{"formula": "Ba2PdCu3Sb4", "sg": "C222, No. 21", "case": "Sn_Sb center (site 2 of 3), 1 in 12", "xc": "r2SCAN meta-GGA", "cell parameter a [angstrom]": 6.663, "cell length b [angstrom]": 6.688, "lattice parameter c [angstrom]": 10.70, "mean distance between the dopant and its 4 nearest neighbours [angstrom]": 2.724, "ΔV_atom/V_atom [%]": -0.076}
{"formula": "Ti3Cu3O", "sg": "Fd-3m, No. 227", "xc": "r2SCAN meta-GGA", "cell parameter a [angstrom]": 11.17, "experiment": "a = 11.24 Å (diffraction)"}
{"formula": "La2AgCu3As4", "sg": "C222", "case": "Ge substituting for As (site 2 of 3), 1 in 12", "xc": "r2SCAN meta-GGA", "cell parameter a [angstrom]": 6.230, "cell length b [angstrom]": 6.197, "lattice parameter c [angstrom]": 9.976, "mean distance between the dopant and its 4 nearest neighbours [angstrom]": 2.473, "ΔV_atom/V_atom [%]": -0.366}
{"formula": "ε-GaSe", "case": "Ir_Ga center (site 1 of 2), 1 in 16", "xc": "r2SCAN+rVV10", "cell parameter a [angstrom]": 3.770, "lattice parameter c [angstrom]": 15.85, "mean distance between the dopant and its 4 nearest neighbours [angstrom]": 2.379, "ΔV_atom/V_atom [%]": -0.644}
{"formula": "Hf2S3Se", "sg": "P3m1, No. 156", "xc": "r2SCAN+D3(BJ)", "cell parameter a [angstrom]": 3.652, "lattice parameter c [angstrom]": 11.91}
{"formula": "ZrPtIn5", "sg": "P4/mmm, No. 123", "case": "Fe_Pt center, 1 in 4", "xc": "r2SCAN meta-GGA", "cell parameter a [angstrom]": 4.592, "lattice parameter c [angstrom]": 7.321, "mean distance between the dopant and its 8 nearest neighbours [angstrom]": 2.699, "ΔV_atom/V_atom [%]": -0.628}
{"formula": "CaMnGe2O7", "sg": "C2, No. 5", "case": "F_O center (site 2 of 4), 1 in 21", "xc": "HSE06 hybrid DFT", "cell parameter a [angstrom]": 6.775, "cell length b [angstrom]": 8.521, "lattice parameter c [angstrom]": 4.722, "ΔV_atom/V_atom [%]": 3.261}
{"formula": "ordered inverse spinel Zn2TiO4", "case": "Se_Zn center (6-fold site), 1 in 8", "xc": "r2SCAN meta-GGA", "cell parameter a [angstrom]": 6.060, "lattice parameter c [angstrom]": 8.512, "mean distance between the dopant and its 6 nearest neighbours [angstrom]": 2.350, "ΔV_atom/V_atom [%]": 3.579}
{"formula": "kesterite-type Cu2ZnSnSe4", "case": "Cr_Sn center, 12.5% Cr", "xc": "r2SCAN meta-GGA", "cell parameter a [angstrom]": 5.681, "lattice parameter c [angstrom]": 11.35, "mean distance between the dopant and its 4 nearest neighbours [angstrom]": 2.414, "ΔV_atom/V_atom [%]": -0.925}
{"formula": "Ca3Pt2Ga4", "sg": "C2/m, No. 12", "case": "Al_Pt center, 1 in 6", "xc": "r2SCAN meta-GGA", "cell parameter a [angstrom]": 10.88, "cell length b [angstrom]": 4.294, "lattice parameter c [angstrom]": 8.787, "mean distance between the dopant and its 4 nearest neighbours [angstrom]": 2.628, "ΔV_atom/V_atom [%]": 0.799}
{"formula": "AmP", "sg": "Fm-3m, No. 225", "xc": "DFT (PBEsol)", "cell parameter a [angstrom]": 5.632, "volumetric mass density [g/cc]": 10.19, "average nearest-neighbor distance [angstrom]": 2.816, "minimum nearest-neighbour distance [angstrom]": 2.816, "experiment": "a = 5.711 Å (NaCl type)"}
{"formula": "RuAl2", "sg": "I4/mmm, No. 139", "xc": "r2SCAN meta-GGA", "cell parameter a [angstrom]": 3.123, "lattice parameter c [angstrom]": 8.433, "volumetric mass density [g/cc]": 6.261, "average nearest-neighbor distance [angstrom]": 2.584, "minimum nearest-neighbour distance [angstrom]": 2.584, "experiment": "RuAl2 (Fddd): density 6.206 g/cm³ (X-ray)"}
{"formula": "MgGa2SnAs4", "sg": "I-42m, No. 121", "case": "Al_Ga center, 1 in 8", "xc": "r2SCAN meta-GGA", "cell parameter a [angstrom]": 5.849, "lattice parameter c [angstrom]": 11.74, "mean distance between the dopant and its 4 nearest neighbours [angstrom]": 2.476, "ΔV_atom/V_atom [%]": -0.034}
{"formula": "Ge2As2Te5", "sg": "P-3m1", "xc": "r2SCAN+rVV10", "cell parameter a [angstrom]": 4.113, "lattice parameter c [angstrom]": 16.83, "experiment": "a = 4.084, c = 17.01 Å (trigonal)"}
{"formula": "Co2Ga2Ge", "sg": "P-3m1, No. 164", "case": "Si_Ga center, 1 in 12", "xc": "r2SCAN meta-GGA", "cell parameter a [angstrom]": 3.947, "lattice parameter c [angstrom]": 4.887, "mean distance between the dopant and its 11 nearest neighbours [angstrom]": 2.606, "ΔV_atom/V_atom [%]": -0.691}
{"formula": "TiV2Cr", "sg": "P4/mmm, No. 123", "xc": "r2SCAN meta-GGA", "cell parameter a [angstrom]": 2.943, "lattice parameter c [angstrom]": 6.310, "volumetric mass density [g/cc]": 6.129, "average nearest-neighbor distance [angstrom]": 2.557, "minimum nearest-neighbour distance [angstrom]": 2.498}